Calculated properties

AlGa3N4 in P1 was studied in HSE03, where its calculated band-gap energy equals 3.50 eV. In the lab, AlGa3N4 (alloy, P63mc) shows a band gap of 3.95 eV (film, 106 nm, 300 K, spectroscopic ellipsometry).

Within HSE06@PBE, B4N3P in Cm is found to have a calculated band-gap energy of 2.17 eV.

Within revTPSS, the (001) surface of rutile MgF2 in P42/mnm (4.6 Å film) is found to have a calculated band-gap energy of 5.94 eV. As measured, bulk MgF2 (P42/mnm) has a band gap of 12.4 eV (reflectance).

Within HSE06, an In5As2Sb3(11-20) slab in R3m (4.5 Å thin film) is found to have a calculated band-gap energy of 1.83 eV. When bulk InAs0.4Sb0.6 (alloy, F-43m) is measured, the optical gap is 0.1 eV (298 K, approximate composition of gap minimum; may be raised by Moss-Burstein shift, optical absorption).

a NaMo3S3(0001) slab in P63/m (8.9 Å thin film) was studied in PBE (remark: doubtful: the gap is so narrow that the bands may be crossed or inverted), where its calculated band-gap energy equals 0.13 eV.

SnSiO4 in Immm was studied in LDA, where its calculated band-gap energy equals 1.67 eV.

a rocksalt cesium iodide(110) slab (13.9 Å thin film) was studied in HSE06@PBE, where its calculated band-gap energy equals 4.29 eV. Experiment gives bulk CsI (B2 (CsCl-type), Pm-3m) a band gap of 6.3 eV.

MgCdSe2 in I-42d was studied in HSE06, where its calculated band-gap energy equals 2.59 eV.

The (010) surface of BiSeI in Pnma (4.2 Å film) was studied in PBE+D3(BJ), where its calculated band-gap energy equals 2.04 eV. Experimentally, bulk BiSeI (Pnma) has a band gap of 1.29 eV (powder, diffuse reflectance).

ScGaO3 in R32 was studied in HSE06, where its calculated band-gap energy equals 5.67 eV.

Within HSE06@PBE, an Al5PAs3Sb(010) slab in Cm (8.1 Å thin film) is found to have a calculated band-gap energy of 1.82 eV.

Within PBEsol, a CoAgSn2(100) slab in Pmn21 (3.9 Å thin film) is found to have a calculated band-gap energy of 0.00 eV.

a Hf4TiC5(100) slab in C2/m (18.6 Å thin film) was studied in PBE, where its calculated band-gap energy equals 0.00 eV.

a Na3In2CoO6(010) slab in C2/m (4.7 Å thin film) was studied in r2SCAN, where its calculated band-gap energy equals 0.85 eV.

Within PBEsol, SnGeBi2Sb2Te8 in C2/m is found to have a calculated band-gap energy of 0.00 eV.

Within B3LYP, In2Al2SSe3 in P3m1 is found to have a calculated band-gap energy of 2.21 eV.